Computed values

SevenNet-l3i5 (machine-learned potential) predicts that cubic Mn3Ga (Fm-3m) (+1% biaxial strain in the (001) plane) (remark: not the ground state) has a V/N of 12.1 Å^3/atom.
GGA-PBE gives ε-FeSi (P213) (+1.6% uniaxial strain along [111]) a V/N of 11.2 Å^3/atom.
PET-OMAD-S (machine-learned potential) gives B1 TaC a V/N of 10.9 Å^3/atom. In experiments on TaC (Fm-3m), the volume is 11.04 Å³/atom (diffraction).
CHGNet 0.3.0 (machine-learned potential) gives CO2 (Pccn) a V/N of 8.3 Å^3/atom. Experimentally, CO2 (Pa-3) has a volume of 14.82 Å³/atom (150 K, diffraction).
GGA-PBEsol gives MoSe₂ (Pa-3) a V/N of 19.8 Å^3/atom.
r²SCAN predicts that Pb2ZrTiO6 (R3m) has a V/N of 13.5 Å^3/atom.
GGA-PBEsol predicts that CdMg2ZnTe4 (P-42m) (-1% uniaxial strain along [100]) has a V/N of 32.1 Å^3/atom.
SevenNet-0 (machine-learned potential) gives CoNiAl₂ (P4/mmm) a V/N of 11.8 Å^3/atom.
PBE+D3 predicts that CsCl-type SrCd has a V/N of 33.2 Å^3/atom. As measured, it has a volume of 32.07 Å³/atom (diffraction).
AM05 gives Li₂RhGaO₄ (P-3m1) a V/N of 11.4 Å^3/atom.
LDA predicts that GaB₅N₆ (P-62m) has a V/N of 9.4 Å^3/atom.
GGA-PBE gives LiBaP (P-62m) a V/N of 26.5 Å^3/atom.
GGA-PBE gives AlB₃N₂P₂ (P3m1) (at 1 GPa) a V/N of 10.0 Å^3/atom.
WC predicts that CsNaHI (P4mm) has a V/N of 35.8 Å^3/atom.
r²SCAN gives SnSi₂CGe₂ (Cm) (+1.2% biaxial strain in the (001) plane) a V/N of 19.2 Å^3/atom.
GGA-PBEsol predicts that ordered Al₀.₅Sc₀.₂₅In₀.₂₅N (P2/m) (+2.4% uniaxial strain along [001]) has a V/N of 10.2 Å^3/atom.
PBE+U predicts that Li₆Cr₂O₇ (P2₁/c) has a V/N of 8.9 Å^3/atom.
rigid-ion Morse (force field) predicts that monoclinic ZrO₂ (P2₁/c) (at 7.5 GPa) has a V/N of 11.4 Å^3/atom. Experimentally, ZrO2 (P21/c) at ambient pressure has a volume of 11.88 Å³/atom (diffraction).
MACE-MPA-0 (machine-learned potential) gives SrTiNi₂Sb₂ (R3m) a V/N of 21.7 Å^3/atom.
GGA-PBE predicts that CaTiO₂Se (P4/mmm) has a V/N of 16.2 Å^3/atom.
GGA-PBEsol predicts that GeSi₂ (C2/m) (+3% biaxial strain in the (001) plane) has a V/N of 21.9 Å^3/atom.
MACE-MPA-0 (machine-learned potential) gives akimotoite (MgSiO₃) (at 2.5 GPa) a V/N of 8.9 Å^3/atom. As measured, MgSiO3 (R-3) at ambient pressure has a volume of 8.75 Å³/atom (diffraction).
GGA-PBE gives NbIr (Pmma) a V/N of 16.2 Å^3/atom. In the lab, NbIr (P4/mmm) shows a volume of 15.66 Å³/atom (diffraction).
GGA-PBE predicts that MgLaHg₂ (Fm-3m) (-1% uniaxial strain along [110]) has a V/N of 25.7 Å^3/atom.